Simulation summary

compound  symmetry  system  theory  remark  result  experiment
Ag2PtV3O8  Cmc21  -  PBE+U  -  E_form -1.59 eV/atom  -
tetragonal LaB12Si  P4/mmm  -  revTPSS  doubtful: it includes the strain energy of another functional's geometry  E_form -0.05 eV/atom  -
tetragonal Cs2TaNbO6  P4/mmm  -  DFT-PBEsol  -  calculated minimum vertical band gap 1.341 eV  -
MgGd2Ge2  P4/mbm  -0.5% biaxial strain in the (100) plane  DFT-PBEsol  -  electronic density of states near the Fermi level (within about 0.2 eV) 0.335 states/eV per atom; spin polarization near the Fermi level -4.09 %; maximum local spin moment 6.822 μB; strain energy Es 0.583 meV atom⁻¹; average in-plane stress (tensile positive) -0.738 GPa  -
monoclinic ordered CdSe0.375Te0.625  Pm  ε = -3.6% along [010], all other strain components zero  DFT (LDA)  doubtful: the gap is so narrow that the bands may be crossed or inverted  calculated electronic band gap 0.09 eV  -
cubic palladium  Fm-3m  -  TPSS  -  electronic density of states near the Fermi level (within about 0.2 eV) 2.122 states/eV per atom; average electron speed at the Fermi level 2.881 10⁵ m/s; Hill shear modulus 51.06 GPa; modulus of elasticity (Hill average) 140.7 GPa; C11 228.2 GPa; C12 173.6 GPa  shear modulus = 46.1 GPa (fcc), Young's modulus = 117 GPa (fcc), C11 = 222.13 GPa (single crystal, 293 K, ultrasonic), C12 = 176.04 GPa (single crystal, 300 K)
AlTaS4  Cmmm  -1% uniaxial strain along [100]  DFT-PBEsol  -  electronic density of states near the Fermi level (within about 0.2 eV) 0.159 states/eV per atom; strain energy Es 1.673 meV atom⁻¹; uniaxial stress (tension positive) -2.574 GPa  -
δ-WN  P-6m2  -  MACE-MPA-0 (machine-learned potential)  -  lowest zone-centre optic mode frequency (negative when imaginary) 468.9 cm⁻¹  -
MoNi2Sn  Fm-3m  +0.5% biaxial strain in the (001) plane  DFT-PBE  -  net magnetic moment μ 0.31 μB/atom  -
L12 ScIn3  -  under biaxial strain of -1% in the (001) plane  DFT-PBEsol  -  atomic volume 21.8 Å^3/atom  unstrained ScIn3 (Pm-3m): volume = 22.18 Å³/atom (diffraction)
cubic diamond (carbon)  -  -  r2SCAN+D3(BJ)  -  atomic volume 5.6 Å^3/atom  volume = 5.67 Å³/atom (313 K, diffraction)
monoclinic MgAlPO5  P21/c  [010], [001] shear strain component = +2.25%  PET-OMat-S (machine-learned potential)  without LO-TO splitting  top zone-centre optical mode 1140 cm⁻¹  -